Calculated properties

CuCd in Pm-3m by r²SCAN (remark: without LO-TO splitting) → highest Γ-point phonon frequency 164 cm⁻¹
Hg3SSeTe in P3m1 by PET-OMat-S (machine-learned potential) → bulk modulus K 39 GPa
TaNbSSe3 in P3m1, +3% biaxial strain in the (0001) plane by PBE+D3(BJ) → atomic volume 21.2 A^3/atom
ZrHfCu2 in Pmma, on the lattice of ZrTiCu2 by PBE → electronic density of states at the Fermi level N(E_F) 0.847 states/eV per atom
beta-germanium nitride in P6₃/m, no. 176 by PET-MAD-S 1.6 (machine-learned potential) → atomic volume 12.3 A^3/atom
ZnIn₂S₄ (zinc indium sulfide) in Fd3̄m, no. 227, uniaxially strained by -0.8% along [111] by PET-OMAD-S (machine-learned potential) → strain-induced change in total energy 0.467 meV per atom, applied uniaxial stress (σ > 0 for tension) -0.867 GPa
Ba₃O₉TaTi₂ in P4/mmm, no. 123 by SevenNet-l3i5 (machine-learned potential) (remark: without LO-TO splitting) → highest Γ-point phonon frequency 587 cm⁻¹
Na₄PtRuSb₄ in C2/m, no. 12, uniaxially strained by +0.75% along [010] by r²SCAN → b-axis length 6.297 Å, lattice constant c 5.725 Å, density 5.737 g/cc, average nearest-neighbor distance ⟨d_NN⟩ 2.834 Å, d_min(Ru–first shell) 2.641 Å, maximum distance from Ru to its first-shell neighbors 3.058 Å
Sb₂Se₂Te in R3̄m, no. 166, (0001) biaxial strain, ε = +1% by HSE06@PBE → theoretical electronic band gap 0.43 eV
α-GeTe in R3m by r²SCAN → atomic volume 27.9 A^3/atom [observed: GeTe (Fm-3m): volume = 27.16 Å³/atom (diffraction)]
O₃PbPd₂ in Cmmm, no. 65 by r²SCAN → atomic volume 14.8 A^3/atom
B₂NP in P3m1, no. 156 by PBEsol → atomic volume 8.7 A^3/atom
MgHfO3 in Cmce by r²SCAN (remark: doubtful: it includes the strain energy of another functional's geometry) → formation energy from the elements -3.45 eV atom⁻¹
BiF3 in Pnma by LDA → formation energy from the elements -2.50 eV atom⁻¹ [observed: formation enthalpy = -899.6 kJ/mol (solution calorimetry)]
MgPbSSe in R3m by revPBE → CBM effective mass 0.30 m_e
B₂InN₃ in P6̄m2, no. 187 by r²SCAN+D3(BJ) → atomic volume 11.6 A^3/atom